Simulation summary

Compound; Symmetry; System; Theory; Remark; Result; observed
KSrMnO3; Cmce, no. 64; -; r2SCAN; -; largest local magnetic moment (spin contribution) 3.630 μ_B; -
Mn3Pd9B5; P-62m, no. 189; -; PBE; -; largest local magnetic moment (spin contribution) 3.940 μ_B; -
K2NiF4; I4/mmm, no. 139; -; r2SCAN; -; largest local magnetic moment (spin contribution) 1.736 μ_B; ordered moment 2 μB (K2NiF4 type, for Ni)
MnGa4; Im-3m; +2.4% biaxial strain in the (001) plane, other dimensions held; PBE; -; largest local magnetic moment (spin contribution) 1.574 μ_B; unstrained MnGa4 (cubic PtHg4 type, Im-3m): ordered moment 0.8 μB (for Mn, 1.5 K, neutron powder diffraction)
ordered MnPS1.5Se1.5; R3, no. 146; -; LDA; -; largest local magnetic moment (spin contribution) 4.027 μ_B; MnPS1.5Se1.5 (alloy, layered rhombohedral, MnPSe3 type, R-3): ordered moment 4.37 μB (for Mn, 15 K, neutron magnetic PDF)
MnC2O6; P2_1/c, no. 14; (001) in-plane biaxial strain of -1.2%; r²SCAN+D3(BJ); -; "largest local magnetic moment (spin contribution) 2.999 μ_B; energy relative to the unstrained structure 0.440 meV per atom; mean in-plane stress (negative in compression) -0.233 GPa"; -
Cr2S3; R-3; -; r2SCAN; -; largest local magnetic moment (spin contribution) 2.457 μ_B; ordered moment 1.72 μB (β, for Cr, 4.2 K, Cr I site)
MnPS3; C2/m, no. 12; (001) in-plane biaxial strain of +0.8%; optB88-vdW; -; "largest local magnetic moment (spin contribution) 4.252 μ_B; energy relative to the unstrained structure 1.079 meV per atom; mean in-plane stress (negative in compression) 1.035 GPa"; unstrained MnPS3 (monoclinic layered, antiferromagnetic, C2/m): ordered moment 4.43 μB (for Mn, neutron powder diffraction)
ScBiFe2O6; R3, no. 146; -; PBE+U; -; largest local magnetic moment (spin contribution) 4.124 μ_B; -
BaLaCo2O6; P4/mmm, no. 123; (001) in-plane biaxial strain of +2%; PBEsol; doubtful; largest local magnetic moment (spin contribution) 1.712 μ_B; -
Li2MnSnS4; I-42m, no. 121; -; LDA; -; largest local magnetic moment (spin contribution) 4.135 μ_B; -
Na4Ti3NiO8; R-3m, no. 166; -; PBE+U; -; largest local magnetic moment (spin contribution) 1.770 μ_B; -
MnPbS2; C2/m, no. 12; -; TPSS; -; largest local magnetic moment (spin contribution) 4.272 μ_B; -
CoNi2TeO6; R3, no. 146; (0001) in-plane biaxial strain of +3%, no out-of-plane cell relaxation; PBE; -; "largest local magnetic moment (spin contribution) 2.524 μ_B; energy relative to the unstrained structure 21.26 meV per atom; mean in-plane stress (negative in compression) 10.27 GPa"; -
Hf2NbVO8; Cmm2, no. 35; -1% uniaxial strain parallel to [100]; PBEsol; -; "largest local magnetic moment (spin contribution) 1.673 μ_B; energy relative to the unstrained structure 1.713 meV per atom; uniaxial stress (tension positive) -4.344 GPa"; -
NbNiGe; Pnma, no. 62; -; PBE; -; largest local magnetic moment (spin contribution) 0.000 μ_B; -
Ni2OS; R-3m, no. 166; -; SCAN; -; largest local magnetic moment (spin contribution) 1.336 μ_B; -
ScNiF5; Cmcm, no. 63; -; r2SCAN; -; largest local magnetic moment (spin contribution) 1.790 μ_B; -
LaNi9Si4; I4/mcm, no. 140; -; PBE; -; largest local magnetic moment (spin contribution) 0.000 μ_B; -
Li2FeO3; Cmc2_1, no. 36; (100) in-plane biaxial strain of +2%; PBEsol; -; "largest local magnetic moment (spin contribution) 2.689 μ_B; energy relative to the unstrained structure 3.659 meV per atom; mean in-plane stress (negative in compression) 3.125 GPa"; -
CaCr3O7; Pmmn; -; PBE+U; -; largest local magnetic moment (spin contribution) 2.300 μ_B; -
MgMn9Zn2O16; C2, no. 5; -; PBE+U; -; largest local magnetic moment (spin contribution) 4.560 μ_B; -
AgMnCrF6; P321; -; r2SCAN; -; largest local magnetic moment (spin contribution) 4.610 μ_B; -
KFeSe2; C2/c, no. 15; (001) in-plane biaxial strain of +1%; PBEsol; -; "largest local magnetic moment (spin contribution) 2.636 μ_B; energy relative to the unstrained structure 0.604 meV per atom; mean in-plane stress (negative in compression) 0.369 GPa"; unstrained KFeSe2 (C2/c): ordered moment 3 μB (for Fe, moment perpendicular to chain)